Computed values

We ran DFT-r2SCAN on ScTe2 (#71) (+0.5% [010] uniaxial strain) and found that its volume is 27.6 Å³ per atom.
We ran DFT-PBEsol on Ti4CdSiC2 (P-6m2) and found that its volume is 13.6 Å³ per atom.
When Al (Fm-3m) is measured, the volume is 16.41 Å³/atom (diffraction). When α-aluminium is calculated with MS2, the volume is 16.1 Å³ per atom.
When PtCd7 (Fm-3m) is calculated with DFT-r2SCAN, the volume is 19.8 Å³ per atom.